Tl2CdGeTe4 (I-42m)
functional: HSE06
calculated band-gap energy: 0.94 eV

Cs2Rh2Sn3O10 (C2/m)
functional: r2SCAN
calculated band-gap energy: 1.17 eV

cubic RbClO4 (F-43m)
functional: HSE06
calculated band-gap energy: 7.24 eV

KAlS2 (P2_12_12_1)
functional: HSE06
calculated band-gap energy: 4.53 eV

SnF3 (Fm-3m)
functional: HSE06
calculated band-gap energy: 4.13 eV

Na3Cr4O12 (C2)
functional: r2SCAN+U
calculated band-gap energy: 2.06 eV

NbVO4 (I4_1md)
functional: r2SCAN
calculated band-gap energy: 0.36 eV

CuAlP2Se6 (R3)
functional: HSE06
calculated band-gap energy: 2.27 eV

Ra2BiTaO6 (R-3m)
functional: HSE06
calculated band-gap energy: 2.89 eV

CsSr2Br5 (I4/mcm)
functional: DD-RSH-CAM with spin-orbit coupling
calculated band-gap energy: 7.24 eV

Cs2AuAlAs2 (P4_2/m)
functional: HSE06
calculated band-gap energy: 1.97 eV

Ba2HgWO6 (I4/m)
functional: HSEsol
calculated band-gap energy: 3.45 eV

MoO3 (P21/c)
functional: r2SCAN+rVV10
calculated band-gap energy: 2.31 eV
expt.: MoO3 (Pnma): band gap = 2.9 eV (direct)

KWF7 (Cmcm)
functional: HSE06
calculated band-gap energy: 6.15 eV

RbPtIn3Pb (Pmm2)
functional: HSE06
calculated band-gap energy: 0.00 eV

CsMn2PO (I4mm)
functional: r2SCAN+rVV10
calculated band-gap energy: 0.72 eV

NaTlIn2Se4 (P-6m2)
functional: HSE06
calculated band-gap energy: 1.13 eV

Os3Sb2As4 (P2_1)
functional: HSE06
calculated band-gap energy: 1.13 eV

CaCo2 (Fd-3m)
functional: r2SCAN
calculated band-gap energy: 0.00 eV

Cd2SnS4 (Imma)
functional: HSE06
calculated band-gap energy: 1.15 eV

beta-SbO2 (C2/c)
functional: PBE
calculated band-gap energy: 2.03 eV
expt.: SbO2 (phase not stated): optical gap = 2.95 eV (UV spectroscopy)

Li2MgSnS4 (P2/m)
functional: HSE06 with spin-orbit coupling
calculated band-gap energy: 1.46 eV

Os9Cu (P-3m1)
functional: PBE
calculated band-gap energy: 0.00 eV

CsLa2CuSe6 (C2/c)
functional: HSE06
calculated band-gap energy: 1.38 eV

BiHf2TaO8 (P1)
functional: HSE06
calculated band-gap energy: 4.16 eV

chalcopyrite CuAlS2 (I-42d)
functional: HSE06
calculated band-gap energy: 3.16 eV
expt.: band gap = 3.5 eV (optical absorption and thermoreflectance)

Ba3Mg3Sb4 (I-43d)
functional: HSE06
calculated band-gap energy: 0.89 eV

PdSnF6 (R-3)
functional: PBE
calculated band-gap energy: 1.27 eV

Ca7Ni8Zn6Ge8 (Fm-3m)
functional: r2SCAN
calculated band-gap energy: 0.00 eV

WO2I2 (C2/c)
functional: HSE06+D3
calculated band-gap energy: 0.69 eV

Rb2SnSb2 (Ibam)
functional: HSE06
calculated band-gap energy: 1.18 eV

MnWO4 (C2/m)
functional: r2SCAN+rVV10
calculated band-gap energy: 0.00 eV